First-principles data

With HSE06, we obtain for SiGe(010) surface in P21/m (hydrogen-terminated film, 5.9 Å thick) a calculated band gap Eg of 2.11 eV. Experimentally, Si0.5Ge0.5 (alloy, amorphous) has an optical gap of 1.45 eV (film, hydrogenated a-Si,Ge:H, about 50 at.% Ge, glow discharge, Tauc plot).

Calculations on AlAg7 in I4/mmm with PBEsol yield a calculated band gap Eg of 0.00 eV.

Calculations on NiMgSi(010) surface in Pnma (d_slab = 4.0 Å) with HSE12s yield a calculated band gap Eg of 0.00 eV.

Calculations on the (100) surface of epsilon1-Cu3Ge in Pmmn (8.3 Å film) with PBEsol yield a calculated band gap Eg of 0.00 eV.

With HSE06, we obtain for Zn2HgSSe2(100) surface in I-4m2 (d_slab = 4.0 Å) a calculated band gap Eg of 2.53 eV.

Calculations on matlockite-type BaFCl(100) surface in P4/nmm (d_slab = 6.5 Å) with HSE06 yield a calculated band gap Eg of 5.67 eV.

Calculations on CoZrGe(100) surface in P4/nmm (d_slab = 13.3 Å) with r2SCAN+rVV10 yield a calculated band gap Eg of 0.00 eV.

Calculations on PbSb2O6 in P-31m with DD-r2SCANH yield a calculated band gap Eg of 4.14 eV. In the lab, it shows an optical gap of 3.54 eV (taking the edge as indirect, at an unstated temperature, by diffuse reflectance, on a powder).

With HSE06, we obtain for PdPt2Fe3(101) surface in P4/mmm (d_slab = 10.4 Å) a calculated band gap Eg of 0.00 eV.

Calculations on an atomically thin sheet of 2H-CdI2 (layer count 1) with LDA+SOC yield a calculated band gap Eg of 1.92 eV. When CdI2 (P-3m1) is measured, the band gap is 3.48 eV (an indirect gap, at 77 K, by optical absorption, on a single crystal).

With HSE12, we obtain for In2PdIrMg4(11-20) surface in P-6m2 (d_slab = 11.5 Å) a calculated band gap Eg of 0.00 eV.

Calculations on the (100) surface of Au6In2Sn in C2/m (8.7 Å film) with HISS yield a calculated band gap Eg of 0.00 eV.

Calculations on the (001) surface of Ti8In in I4/mmm (5.9 Å film) with r2SCAN+rVV10 yield a calculated band gap Eg of 0.00 eV.

With HSEsol, we obtain for the (110) surface of La8Zn in I4/mmm (15.1 Å film) a calculated band gap Eg of 0.00 eV.

Calculations on the (110) surface of Mg3AgCu2 in P4/mmm (8.8 Å film) with PBEsol yield a calculated band gap Eg of 0.00 eV.

Calculations on BiSnCuCo in P3m1 with HSE12 yield a calculated band gap Eg of 0.00 eV.